Simulation summary

Task: estimate the PET-OMat-S (machine-learned potential) result for a 2D sheet of GST-124 (GeSb2Te4) (-2% biaxial strain in its plane).
Answer: E(ε) − E(0) 3.654 meV atom⁻¹ and mean in-plane 2D stress (positive = tensile) -1.158 N/m

Task: estimate the PBE+D3(BJ) result for t-tellurium (remark: without LO-TO splitting).
Answer: highest Γ-point phonon frequency 127 cm^-1
When it is measured, the highest zone-centre phonon is 140 cm⁻¹ (trigonal, 300 K, Raman scattering).